Calculated properties

| Crystal | Space group | Case | measured | Theory | Remark | Result |
|---|---|---|---|---|---|---|
| cubic SrCu3Mn4O12 | Im-3, No. 204 | temperature: 300, mass of: Cu, mass: 300.0 | - | Boltzmann equation in r2SCAN+U+rVV10, with Cu's mass set to 300 | - | mean relative phonon linewidth at 300 K (BTE, r2SCAN+U, one element's mass changed) 0.94 % |
| orthorhombic Na3Cd4 | Immm, No. 71 | - | - | r2SCAN+rVV10 | - | hyperbolic window width ΔE 0.00 eV; CIELAB chroma C*ab 1; L* value 91; CIE a* 1; b* component in CIE L*a*b* color space 0.0; smallest principal plasma frequency ħω_p 5.68 eV |
| rhombohedral InCr3Tc2Se8 | R-3m, No. 166 | - | - | r²SCAN | - | max. atomic moment 3.19 μ_B; magnetization 0.00 T; lowest energy among non-FM spin configurations, referenced to FM -49 meV per magnetic atom |
| monoclinic BiTeO4 | Cc, No. 9 | - | - | r2SCAN+rVV10 | without LO-TO splitting | highest Γ-point phonon frequency 752 cm⁻¹ |
| monoclinic Ca2RhIrO6 | C2/m, No. 12 | - | - | r²SCAN | - | inverse absorption coefficient α⁻¹ at 30.4 nm from time-dependent density functional theory 10.9 nm; inverse absorption coefficient α⁻¹ at 58.4 nm from time-dependent density functional theory 7.6 nm; TDDFT reflectance at 30.4 nm 4.12 %; TDDFT reflectance at 58.4 nm 8.4 % |
| Cs2NaSbCl6 double perovskite | - | - | - | r2SCAN+rVV10 | - | E_f -1.87 eV/atom |
| cubic NaAu3O4 | Pm-3n, No. 223 | - | - | r²SCAN | - | compression modulus 161 GPa |
| orthorhombic MgCd2O3 | Cmcm, No. 63 | - | - | HSE06 | - | calculated minimum vertical gap between the valence and conduction bands 2.53 eV; calculated band gap in the presence of spin-orbit coupling 1.69 eV; ρ_calc 5.91 g/cm3; energy above the convex hull of competing phases 60 meV/atom |
| rhombohedral CaHf(BO3)2 | R-3, No. 148 | - | - | r²SCAN | - | κL along a at 300 K (BTE, r2SCAN) 7.77 W/m-K; lattice thermal conductivity along the b axis at 300 K (BTE, r2SCAN) 7.77 W/m-K; c-axis lattice thermal conductivity at 300 K from the Boltzmann transport equation with r2SCAN 4.83 W/m-K; κ-weighted median phonon MFP (r2SCAN, BTE, 300 K) 40.3 nm; direction-averaged phonon thermal conductivity of the isotopically pure crystal at 300 K from the Boltzmann transport equation with r2SCAN 6.91 W/m-K; four-phonon contribution to the total scattering rate of heat-carrying phonons at 300 K (BTE, r2SCAN) 4.6 % |
| Fe8Co2Ga | C2/m | - | - | PBEsol | - | mean spin polarization of the phonon-limited electrical conductivity 87 %; highest spin polarisation of the phonon-limited conductivity along any direction 90 %; magnitude of the mean phonon-limited current spin polarization 87 %; e-ph-limited resistivity at 300 K, minimised over current direction 11.52 uOhm cm |
| monoclinic Sr2RuNbO6 | P21/c, No. 14 | wavelength: 633, thickness: 10 | - | r2SCAN, from the optical spectrum | - | Drude plasma frequency 2.12 eV |
| tetragonal Sc4Bi2O | I4/mmm, No. 139 | - | - | r²SCAN | - | compression modulus 80 GPa |
| anatase titania | I41/amd, No. 141 | - | band gap 3.2 eV (anatase) | HSE06 | - | calculated E_gap 3.64 eV |
| trigonal ZnB2C8N8 (zinc tetracyanoborate) | P-3m1, No. 164 | - | - | HSE06 | - | calculated E_gap 7.33 eV |
| orthorhombic Sr2PdO3 | Immm, No. 71 | - | - | r2SCAN+rVV10 | - | conduction-band density of states effective mass 1.99 m_e; hole density-of-states effective mass 6.27 m_e; minimum energy separation to the next conduction band for states near the CBM 2.92 eV; effective electron mass mn* in the direction of lowest mass 0.18 m_e; electron effective mass in the heaviest direction 11.48 m_e; magnitude of the exchange splitting of the conduction band edge 0.00 eV |
| tetragonal ScOF (scandium oxyfluoride) | P4/mmm, No. 123 | - | ScOF (P21/c): volume 11.46 Å³/atom (diffraction) | r2SCAN+rVV10 | - | cell volume per atom 12.2 Å³ per atom |